DFT results

Within PBE+D3(BJ), ZrVS4 (#164) (in the HfZrS4 lattice) is found to have an average nearest-neighbor distance of 2.500 Å and an average V-site bond length (6 nearest neighbors) of 2.444 Å.
K3NbO8 (I-42m) (+2.4% biaxial strain in the (100) plane) was studied in DFT-PBEsol, where its V/N equals 15 Å³ per atom.
Within DFT (LDA), hcp Tl (under an applied pressure of 4.5 GPa) is found to have a basal-plane ρλ of 11.43 10⁻¹⁶ Ω m² and a c-axis resistivity–mean free path product of 8.065 10⁻¹⁶ Ω m².
Within PET-OMat-S (machine-learned potential), MgNaAs (#129) is found to have a Voigt–Reuss–Hill shear modulus of 19.21 GPa, a VRH Young's modulus of 48.14 GPa, an elastic stiffness constant C11 of 71.80 GPa, an elastic stiffness constant C12 of 6.71 GPa, an elastic stiffness constant C13 of 18.60 GPa and an elastic stiffness constant C33 of 60.61 GPa.
In6P5As (#21) ((001) plane strained biaxially by +2.4%, remaining dimensions unchanged) was studied in SevenNet-0 (machine-learned potential), where its E_strained − E_unstrained equals 11.10 meV atom⁻¹ and its mean in-plane normal stress in the tension-positive convention equals 2.562 GPa.
TiMoCoAl (F-43m) was studied in DFT-PBE (remark: without LO-TO splitting), where its highest phonon wavenumber at q = 0 (without LO–TO splitting) equals 319 cm^-1.
Within PET-MAD-S 1.6 (machine-learned potential), Cd4Zn2SeTe5 (#25) is found to have a V/N of 32 Å³ per atom.
Within EAM (force field), AgAu7 (#47) (uniaxial strain ε = -0.75% along [001]) is found to have an E_strained − E_unstrained of 0.136 meV atom⁻¹ and a stress along the uniaxial loading direction (positive for tension) of -0.336 GPa.
Within PET-OMat-S (machine-learned potential), NbN (Fm-3m) is found to have a Voigt–Reuss–Hill shear modulus of 69.32 GPa, a VRH Young's modulus of 191.5 GPa, an elastic stiffness constant C11 of 546.9 GPa, an elastic stiffness constant C12 of 130.0 GPa, an elastic stiffness constant C44 of 25.82 GPa and a Poisson's ratio (Hill) of 0.381. Experiment gives it a shear modulus of 165 GPa (Voigt average of elastic constants measured by neutron scattering), a Young's modulus of 360 GPa (cubic, 298 K), a C11 of 608 GPa (295 K, neutron scattering), a C12 of 134 GPa (295 K, neutron scattering), a C44 of 117 GPa (295 K, neutron scattering) and a Poisson's ratio of 0.26 (sound velocity).
Within PET-OMAD-S (machine-learned potential), TeSe2 (P43212) (+2% biaxial strain in the (110) plane) is found to have a V/N of 30 Å³ per atom.
ZrS (#129) was studied in DFT-PBEsol, where its near-Fermi-level density of states (DOS, window half-width ≈ 0.2 eV) equals 0.647 states/eV per atom.
PdCoRu2Si8 (#160) (under an applied pressure of 9 GPa) was studied in DFT-PBEsol, where its near-Fermi-level density of states (DOS, window half-width ≈ 0.4 eV) equals 0.336 states/eV per atom.
Within DFT-PBE, NiMo (Pm-3m) is found to have a near-Fermi-level density of states (DOS, window half-width ≈ 0.2 eV) of 1.610 states/eV per atom and an average Fermi velocity of 3.245 10⁵ m/s.
TiSnGe2O8 (Cmmm) was studied in DFT-PBEsol, where its bulk modulus equals 219 GPa.
Within BLYP, AlGaScN3 (#44) is found to have a theoretical direct gap E_g,dir of 2.143 eV.
Al2CuNi (#123) was studied in DFT-PBEsol, where its V/N equals 12 Å³ per atom.
CaTe (#194) was studied in DFT-PBEsol, where its V/N equals 38 Å³ per atom. In the lab, CaTe (Fm-3m) shows a volume of 31.93 Å³/atom (diffraction).
Within DFT-PBEsol, Zn2MgO3 (#12) ((001)-plane biaxial strain: +0.75%) is found to have a theoretical E_g of 1.5 eV. When Zn2MgO3 (alloy, P63mc) is measured, the band gap is 3.99 eV (film, optical transmission).
TiCe2O6 (#164) was studied in optB88-vdW (remark: doubtful: it includes the strain energy of another functional's geometry), where its heat of formation equals -3.5 eV per atom.
Within DFT-PBEsol, SnCdZn3SiO8 (#160) is found to have a V/N of 11 Å³ per atom.
Within MACE-MPA-0 (machine-learned potential), wurtzite SiGe (#186) is found to have a lowest zone-center optical phonon frequency (negative if imaginary) of 91.32 cm^-1.
Within DFT-r2SCAN, VN (#194) is found to have a near-Fermi-level density of states (DOS, window half-width ≈ 0.2 eV) of 0.511 states/eV per atom, a Voigt–Reuss–Hill shear modulus of 219.7 GPa, a VRH Young's modulus of 542.7 GPa, an elastic stiffness constant C11 of 521.8 GPa, an elastic stiffness constant C12 of 224.8 GPa and an elastic stiffness constant C13 of 201.1 GPa. As measured, VN (NaCl type, Fm-3m) has a shear modulus of 142 GPa. As measured, VN (cubic, Fm-3m) has a Young's modulus of 380 GPa (298 K).
Sn2LaKO6 (#123) was studied in DFT-PBEsol, where its a-axis length equals 4.048 Å, its lattice parameter c equals 8.176 Å, its calculated density equals 6.339 g cm⁻³, its average nearest-neighbor distance equals 2.185 Å, its shortest center-to-vertex distance in the La coordination polyhedron equals 2.685 Å and its longest La–X distance (X = first-shell neighbor) equals 2.862 Å.
Within HSE06@PBE, Cs2O (#166) is found to have a theoretical E_g of 1.8 eV. Experiment gives it a band gap of 2.0 eV (approximate).